First-principles data

| Formula | Symmetry | System | observed | Functional | Remark | Result |
|---|---|---|---|---|---|---|
| tin lead silicide (SnPbSi) | #44 | - | - | DFT-PBEsol | - | electronic density of states near the Fermi level (within about 0.2 eV) 0.206 states/eV per atom |
| bcc Nb | - | -2% (001) biaxial strain | unstrained Nb (Im-3m): plasma energy = 7.21 eV (from infrared Drude fit, optical), plasma energy = 7.91 eV (from infrared Drude fit, optical), product of resistivity and mean free path = 3.72 10⁻¹⁶ Ω m² (the material constant of Mayadas et al.) | DFT-PBEsol | - | electronic density of states near the Fermi level (within about 0.2 eV) 1.480 states/eV per atom; ⟨v_F⟩ 5.691 10⁵ m/s; direction-averaged Drude plasma frequency 9.573 eV; in-plane Drude plasma frequency 9.675 eV; c-axis unscreened plasma energy 9.364 eV; ⟨ρλ⟩ (orientational average) 3.764 10⁻¹⁶ Ω m² |
| L21 Co2MnSb | - | pressurized to 1.5 GPa | - | SCAN+rVV10 | - | electronic density of states near the Fermi level (within about 0.2 eV) 0.193 states/eV per atom; ⟨v_F⟩ 8.276 10⁵ m/s; spin polarization near the Fermi level 99.88 %; highest spin magnetic moment among all atomic sites 3.607 Bohr magnetons |
| niobium oxide (NbO) | #221 | +1% uniaxial deformation along [111], cell otherwise fixed | - | DFT-PBEsol | - | electronic density of states near the Fermi level (within about 0.2 eV) 0.379 states/eV per atom; strain energy 1.572 meV per atom; uniaxial tensile stress (negative in compression) 4.054 GPa |
| PtNO2F6 | Cmmm | - | - | DFT-PBEsol | - | electronic density of states near the Fermi level (within about 0.2 eV) 0.704 states/eV per atom; spin polarization near the Fermi level -67.97 %; highest spin magnetic moment among all atomic sites 0.415 Bohr magnetons |
| zirconium copper silicide (Zr3Cu4Si2) | #189 | - | - | DFT-HSE06 | - | electronic density of states near the Fermi level (within about 0.2 eV) 0.295 states/eV per atom |
| V3S3SeTe2 | #8 | lattice fixed to that of Mo3S3SeTe2 | - | DFT-PBEsol | - | electronic density of states near the Fermi level (within about 0.2 eV) 0.522 states/eV per atom; spin polarization near the Fermi level -18.40 %; highest spin magnetic moment among all atomic sites 0.884 Bohr magnetons |
| ZrInSi2 | P4/mmm | on the lattice of ZrInAl2 | - | r²SCAN-L | - | electronic density of states near the Fermi level (within about 0.2 eV) 0.519 states/eV per atom |
| Ge3Te4 | R-3m | - | - | optB86b-vdW | doubtful | electronic density of states near the Fermi level (within about 0.2 eV) 0.521 states/eV per atom |
| CaSn2Sb | P4/mmm | -4.5% biaxial strain in the (001) plane | - | DFT-PBEsol | - | electronic density of states near the Fermi level (within about 0.2 eV) 0.484 states/eV per atom; mean in-plane stress σ_∥ (positive = tensile) -3.668 GPa |
| gold tin antimonide (Au4SnSb) | #123 | - | - | DFT-HSE06 | - | electronic density of states near the Fermi level (within about 0.2 eV) 0.262 states/eV per atom |
| Pt3GeSi2 | #8 | - | - | DFT-r2SCAN | - | electronic density of states near the Fermi level (within about 0.2 eV) 0.363 states/eV per atom; direction-averaged Drude plasma frequency 6.120 eV; ⟨ρλ⟩ (orientational average) 11.20 10⁻¹⁶ Ω m² |
| ZrWSi | Ima2 | - | - | GAM | - | electronic density of states near the Fermi level (within about 0.2 eV) 0.532 states/eV per atom; direction-averaged Drude plasma frequency 2.761 eV; ⟨ρλ⟩ (orientational average) 24.71 10⁻¹⁶ Ω m² |
| C15 TaV2 | - | -1.6% (111) biaxial strain | - | DFT-HSE06 | - | electronic density of states near the Fermi level (within about 0.2 eV) 1.038 states/eV per atom; strain energy 2.397 meV per atom; mean in-plane stress σ_∥ (positive = tensile) -3.091 GPa |
| cobalt boride (CoB) | #141 | - | - | DFT-r2SCAN | - | electronic density of states near the Fermi level (within about 0.2 eV) 0.628 states/eV per atom; total energy with respect to the Cmcm structure 22.29 meV per atom |
| Pd-Au-Sn compound PdAuSn4 | #123 | - | - | HISS+SOC | - | electronic density of states near the Fermi level (within about 0.2 eV) 0.355 states/eV per atom |
| zeta′-Au5Sn | - | pressurized to 20 GPa | - | DFT-PBEsol | - | electronic density of states near the Fermi level (within about 0.2 eV) 0.240 states/eV per atom |
| manganese osmium silicide (Mn2OsSi) | #47 | - | - | PBEsol+SOC | doubtful | electronic density of states near the Fermi level (within about 0.2 eV) 0.591 states/eV per atom; highest spin magnetic moment among all atomic sites 2.657 Bohr magnetons; max. abs. orbital moment on a single atom 0.043 Bohr magnetons |
| Ca-Ni-Zn-Al compound CaNiZnAl2 | #107 | lattice fixed to that of SrNiZnAl2 | - | DFT-r2SCAN | - | electronic density of states near the Fermi level (within about 0.2 eV) 0.560 states/eV per atom |
| lithium platinum fluoride (LiPtF6) | #148 | - | - | HSE12 | - | electronic density of states near the Fermi level (within about 0.2 eV) 0.608 states/eV per atom |
| Pt-Pd-Al compound PtPdAl2 | #225 | - | - | TM | - | electronic density of states near the Fermi level (within about 0.2 eV) 0.326 states/eV per atom; ⟨v_F⟩ 9.772 10⁵ m/s |
| ruthenium cobalt silicide (RuCo2Si3) | #123 | - | - | WC | - | electronic density of states near the Fermi level (within about 0.2 eV) 0.517 states/eV per atom |
| Ru-Rh-Ga compound RuRh2Ga3 | #123 | - | - | DFT-HSE06 | - | electronic density of states near the Fermi level (within about 0.2 eV) 0.173 states/eV per atom |
| indium gallium antimonide (InGaSb2) | #160 | - | - | DFT-PBEsol | - | electronic density of states near the Fermi level (within about 0.2 eV) 0.042 states/eV per atom |